Simulation summary

ordered MgS0.5Te0.5 in P3m1, +2.4% biaxial (11-20) strain at constant perpendicular cell length by PBEsol0 → theoretical VBM–CBM gap 2.7 eV
K2TeOF4 in Cmcm by PBE+D3 → theoretical smallest valence-to-conduction band gap at the same k-point 4.833 eV
MgCuP in Pnma by PBEsol → cell parameter a 6.460 angstrom, lattice parameter b 3.814 angstrom, lattice parameter c 7.044 angstrom, ρ 4.547 g cm⁻³, average nearest-neighbor distance ⟨d_NN⟩ 2.448 angstrom, shortest center-to-vertex distance in the P coordination polyhedron 2.381 angstrom [experimental value: a = 6.538, b = 3.839, c = 7.175 Å (powder XRD, on the paper's own axes)]
ordered Sc0.5In0.5N in C2 by PBE → ρ 6.331 g cm⁻³, average nearest-neighbor distance ⟨d_NN⟩ 2.271 angstrom, cell parameter a 11.34 angstrom, lattice parameter b 6.530 angstrom, lattice parameter c 5.646 angstrom, β angle of the conventional unit cell 109.6 degrees
HfZr2O6 in C2 by revPBE (remark: without LO-TO splitting) → top zone-centre optical mode 918 cm^-1
PbBi2Se4, two-dimensional (2D) nanosheet, +2% in-plane uniaxial strain perpendicular to the shortest lattice vector by WC → theoretical smallest valence-to-conduction band gap at the same k-point 1.169 eV
EuCo2Ga3 in Cmcm by PBE+U → ΔE_f -0.4 eV/atom
LiNbO3-type zinc metagermanate, ε_biax = +1% in the (10-10) plane by HSE06@PBE → theoretical smallest valence-to-conduction band gap at the same k-point 2.866 eV
ordered InSe0.5S0.5 in P-6m2 by r2SCAN+D4 → theoretical smallest valence-to-conduction band gap at the same k-point 0.994 eV
Ba2GaTaN4 in P4mm by MACE-MPA-0+D3(BJ) (machine-learned potential) (remark: without LO-TO splitting) → top zone-centre optical mode 729 cm^-1
ordered Ge0.2Si0.8C in R3m, +3% biaxial (0001) strain at constant perpendicular cell length by GFN1-xTB (tight binding) → directionally averaged hole effective mass (harmonic mean) 0.780 m_e, energy relative to the unstrained structure 30.38 meV atom⁻¹, average in-plane stress (tensile positive) 13.24 GPa
C14 TiMn2 by PBEsol → ΔE_f -0.3 eV/atom [experimental value: formation enthalpy -87 kJ/mol (give or take 0.023, at 298 K, by drop calorimetry)]
cubic barium titanium oxide, uniaxial strain ε = -3.6% along [111] by PBEsol → cell parameter a 3.945 angstrom, ρ 6.314 g cm⁻³, average nearest-neighbor distance ⟨d_NN⟩ 2.128 angstrom, shortest center-to-vertex distance in the Ti coordination polyhedron 1.973 angstrom, first-shell Ti bond distance (max.) 1.973 angstrom, mean transverse normal strain 0.835 % [experimental value: unstrained BaTiO3 (cubic, Pm-3m): a = 4.009 Å (above 120 C), density 6.02 g/cm³]
BeCe2As2Te in P-6m2, P = 1.5 GPa by PBEsol → magnetic moment 0.3 Bohr magnetons per atom
α-gallium orthophosphate in P3121 by AM05 → average volume per atom 13 Å3/atom [experimental value: volume 12.74 Å³/atom (293 K, diffraction)]
Fe2OSe in R-3m, same cell size and shape as Cd2OSe by r2SCAN → magnetic moment 1.9 Bohr magnetons per atom
ordered Cd0.75Zn0.25S0.75Se0.25 in Imm2 by Stillinger-Weber (force field) → compression modulus 65 GPa
Fe3CoPd2 in P3m1 by BLYP → density of states within about 0.2 eV of the Fermi energy 1.069 states/eV per atom, spin polarization ratio near the Fermi energy -69.73 %, largest on-site spin moment 2.798 μ_B
CaZn2P2 in P-3m1, +1.5% biaxial (11-20) strain at constant perpendicular cell length by PBEsol → minimum optical phonon frequency ω_min at the Γ point (imaginary modes negative) 86.19 cm^-1
GaB2N3 in C2/m by LDA → ΔE_f -0.9 eV/atom
olivine-type lithium iron(II) arsenate by MACE-MPA-0 (machine-learned potential) → minimum optical phonon frequency ω_min at the Γ point (imaginary modes negative) 37.58 cm^-1
ZrHg3 in Pm-3m, same cell size and shape as ZrIr3 by optB88-vdW → density of states within about 0.2 eV of the Fermi energy 0.655 states/eV per atom, Fermi velocity averaged over the Fermi surface 4.124 10⁵ m/s
ordered SnS1.25Se0.75 in Pm, ordered, space group Pm, 50% unlike pairs by LDA (remark: doubtful: it includes the strain energy of another functional's geometry) → ΔE_f -0.4 eV/atom
face-centered cubic platinum by revTPSS → density of states within about 0.2 eV of the Fermi energy 1.763 states/eV per atom, Fermi velocity averaged over the Fermi surface 4.289 10⁵ m/s, arithmetic mean of the Voigt and Reuss shear moduli 67.81 GPa, VRH Young's modulus 188.8 GPa, stiffness matrix element C11 357.6 GPa, stiffness matrix element C12 257.9 GPa [experimental value: shear modulus 59.7 GPa, Young's modulus 173 GPa (fcc, 293 K), C11 347 GPa (cubic, single crystal, 298 K), C12 251 GPa (fcc)]
InCuO in Cmme by SevenNet-0 (machine-learned potential) → average volume per atom 18 Å3/atom
6R-CaGe2 in R-3m by PBEsol → cell parameter a 3.991 angstrom, lattice parameter c 29.90 angstrom, ρ 4.478 g cm⁻³, average nearest-neighbor distance ⟨d_NN⟩ 2.685 angstrom, shortest Ca nearest-neighbor distance 2.982 angstrom [experimental value: a = 3.99, c = 30.645 Å (6-layer polytype, powder, X-ray diffraction)]
TaNbCN in Pm, uniaxial strain ε = -1.5% along [100] by r2SCAN → first-shell N bond distance (max.) 2.159 angstrom, mean transverse normal strain 0.496 %
chalcopyrite cadmium silicon diarsenide, +4.5% biaxial (001) strain at constant perpendicular cell length by B3LYP (remark: doubtful: the step to a band edge, which was taken from another method's bands, may not hold here) → theoretical VBM–CBM gap 0.0 eV [experimental value: unstrained CdSiAs2 (I-42d): band gap 1.52 eV]
Li3N in P6/mmm, +3% biaxial strain in the (10-10) plane by PET-MAD-S 1.6 (machine-learned potential) → average volume per atom 11 Å3/atom [experimental value: unstrained Li3N (P6/mmm): volume 11.36 Å³/atom (diffraction)]
LiSr4Mg in I422, +3% biaxial strain in the (100) plane by PBEsol → average volume per atom 44 Å3/atom
ordered Hf0.75Zr0.25O2 in P-1 by LDA (remark: doubtful: it includes the strain energy of another functional's geometry) → ΔE_f -3.8 eV/atom
Cu5NiSn2 in Amm2, P = 7.5 GPa by PBEsol → average volume per atom 13 Å3/atom